First-principles data

formula	space group	case	functional	calculated smallest direct gap [eV]	experiment
MgCd2SeTe2	Cm	-1.5% uniaxial strain along [010]	DFT (PBEsol)	0.937	-
Hg2SO4	P2/c	-3% biaxial strain in the (001) plane	PBE0@PBE	4.715	-
orthorhombic HfTiS4	Cmmm	(001)-plane biaxial strain: +4.5%	HSE06 hybrid DFT	0.758	-
trigonal InGaAlN3	P3m1	-	GW (G₀W₀@PBE)	1.722	-
CdZnSe2	P3m1	-	B3PW91	1.944	CdZnSe2 (alloy, F-43m): band gap 2.1 eV (experimental value quoted from Adachi's 2009 compilation)
rhombohedral Mg2HfGeO6	R3	(0001)-plane biaxial strain: +1.5%	HSE06@PBE	5.154	-
trigonal GeSiO4	P-3m1	-	DFT (PBE)	3.844	-
WMoSe3Te	P3m1	+1.6% biaxial strain in the (0001) plane, other dimensions held	HSE06@PBE	1.337	-